{"formula": "orthorhombic HfSn2GeO8", "sg": "Immm", "xc": "HSE06@PBE", "computed largest E_g near the Fermi energy [eV]": 3.218, "computed energy gap between occupied and unoccupied states [eV]": 3.218}
{"formula": "tetragonal Hf3TiO8", "sg": "I-42m", "xc": "PBE", "computed largest E_g near the Fermi energy [eV]": 3.331, "computed energy gap between occupied and unoccupied states [eV]": 3.331}
{"formula": "hexagonal SiGe", "sg": "P-6m2", "xc": "RPBE", "computed largest E_g near the Fermi energy [eV]": 0.417, "computed energy gap between occupied and unoccupied states [eV]": 0.417, "experiment": "Si0.5Ge0.5 (alloy, amorphous): optical gap 1.43 eV (film, hydrogenated a-Si,Ge:H, about 50 at.% Ge, magnetron sputtered, Tauc plot)"}
{"formula": "tetragonal SnF2", "sg": "P4_12_12", "case": "substitutional gallium impurity at the tin site, on 1 of 8 sublattice sites", "xc": "HSE06@PBE", "remark": "doubtful", "computed largest E_g near the Fermi energy [eV]": 1.737}
{"formula": "tetragonal HfZr2TiO8", "sg": "P-42m", "case": "substitutional lanthanum impurity at the zirconium site, on 1 of 4 sublattice sites", "xc": "PBEsol", "computed largest E_g near the Fermi energy [eV]": 3.262, "computed energy gap between occupied and unoccupied states [eV]": 0.000}
{"formula": "tetragonal Zn2HfO4", "sg": "I4_1/amd", "case": "substitutional nitrogen impurity at the oxygen site, on 1 of 16 sublattice sites", "xc": "PBEsol", "remark": "doubtful", "computed largest E_g near the Fermi energy [eV]": 1.891}
{"formula": "CdZn2O3", "sg": "Imm2", "xc": "LDA", "computed largest E_g near the Fermi energy [eV]": 0.270, "computed energy gap between occupied and unoccupied states [eV]": 0.270}
{"formula": "tetragonal HfZr2SiO8", "sg": "I-4", "xc": "PBE", "computed largest E_g near the Fermi energy [eV]": 4.088, "computed energy gap between occupied and unoccupied states [eV]": 4.088}
{"formula": "rhombohedral HfSiC2", "sg": "R3m", "xc": "HSE06@PBE", "computed largest E_g near the Fermi energy [eV]": 2.096, "computed energy gap between occupied and unoccupied states [eV]": 2.096}
{"formula": "LuSi2NbO8", "sg": "I-4m2", "case": "In substituting for Si (site 1 of 2), 1 in 8", "xc": "BLYP", "computed largest E_g near the Fermi energy [eV]": 3.151, "computed energy gap between occupied and unoccupied states [eV]": 0.000}
{"formula": "Zn2SiO4", "sg": "I-42d", "case": "neutral Si vacancy, 28-atom cell", "xc": "HSE06@PBE", "remark": "doubtful", "computed largest E_g near the Fermi energy [eV]": 1.987, "experiment": "undoped Zn2SiO4 (willemite, R-3): band gap 5.4 eV"}
{"formula": "trigonal CdZn2Te3", "sg": "P3m1", "case": "neutral tellurium-site vacancy (next to 4 Zn), 24-atom simulation cell", "xc": "mBJ", "computed largest E_g near the Fermi energy [eV]": 1.844, "computed energy gap between occupied and unoccupied states [eV]": 1.844}
{"formula": "triclinic GeSi6", "sg": "P1", "xc": "HSE06", "computed largest E_g near the Fermi energy [eV]": 1.172, "computed energy gap between occupied and unoccupied states [eV]": 1.172}
{"formula": "tetragonal rutile SnO2", "case": "substitutional nitrogen impurity at the oxygen site, biaxial ε_∥ = +3% on (001), 12.5% N", "xc": "HSE06@PBE", "computed largest E_g near the Fermi energy [eV]": 2.704, "computed energy gap between occupied and unoccupied states [eV]": 2.704, "total spin moment m_s of the cell [Bohr magnetons]": 1, "maximum local spin moment [Bohr magnetons]": 0.312, "experiment": "SnO2 (P42/mnm): band gap 3.5 eV (n-type electrode)"}
{"formula": "rhombohedral InTe", "sg": "R3m", "xc": "r2SCAN+D3(BJ)", "computed largest E_g near the Fermi energy [eV]": 0.765, "computed energy gap between occupied and unoccupied states [eV]": 0.765, "experiment": "InTe (I4/mcm): band gap 0.22 eV (polycrystal, optical absorption)"}
{"formula": "orthorhombic Zr3HfO8", "sg": "Pmm2", "case": "neutral oxygen-site vacancy (site 3 of 6), 24-atom simulation cell", "xc": "PBE", "computed largest E_g near the Fermi energy [eV]": 2.620, "computed energy gap between occupied and unoccupied states [eV]": 0.895}
{"formula": "matlockite-type SrFCl", "sg": "P4/nmm", "case": "Se substituting for Cl, 1 in 8", "xc": "HSE06@PBE", "computed largest E_g near the Fermi energy [eV]": 4.144, "computed energy gap between occupied and unoccupied states [eV]": 1.547, "total spin moment m_s of the cell [Bohr magnetons]": 1, "maximum local spin moment [Bohr magnetons]": 0.345}
{"formula": "WMo3S6Se2", "sg": "P3m1", "case": "neutral Se vacancy (next to 3 W), 36-atom cell", "xc": "PBE+D3(BJ)", "computed largest E_g near the Fermi energy [eV]": 0.558, "computed energy gap between occupied and unoccupied states [eV]": 0.558}
{"formula": "cubic KVH3", "sg": "Pm-3m", "case": "substitutional molybdenum impurity at the vanadium site, on 1 of 8 sublattice sites", "xc": "RPBE", "computed largest E_g near the Fermi energy [eV]": 1.238, "computed energy gap between occupied and unoccupied states [eV]": 0.000}
{"formula": "rhombohedral InGa2AlO6", "sg": "R3", "case": "neutral aluminum-site vacancy, 40-atom simulation cell", "xc": "PBE", "computed largest E_g near the Fermi energy [eV]": 2.391, "computed energy gap between occupied and unoccupied states [eV]": 0.000}
{"formula": "cubic AlIn3P4", "sg": "P-43m", "case": "neutral interstitial phosphorus, 32-atom simulation cell", "xc": "RPBE", "computed largest E_g near the Fermi energy [eV]": 0.261, "computed energy gap between occupied and unoccupied states [eV]": 0.166, "experiment": "AlIn3P4 (alloy, P63mc): band gap 2.05 eV (nanostructure, 300 K, cathodoluminescence)"}
{"formula": "ZrSSe", "sg": "P1", "case": "Al substituting for Zr (next to 3 S and 3 Se), 1 in 12", "xc": "LDA", "computed largest E_g near the Fermi energy [eV]": 0.451, "computed energy gap between occupied and unoccupied states [eV]": 0.000, "experiment": "ZrSSe (P-3m1): band gap 1.46 eV (single crystal, n-type, approximate)"}
{"formula": "Ba2CaWO6", "sg": "I4/m", "xc": "PBEsol", "computed largest E_g near the Fermi energy [eV]": 2.931, "computed energy gap between occupied and unoccupied states [eV]": 2.931, "experiment": "optical gap 3.6 eV (at room temperature, from the onset of optical absorption)"}
{"formula": "monoclinic Ba2SnS4", "sg": "P2_1/c", "xc": "PBE", "computed largest E_g near the Fermi energy [eV]": 1.930, "computed energy gap between occupied and unoccupied states [eV]": 1.930}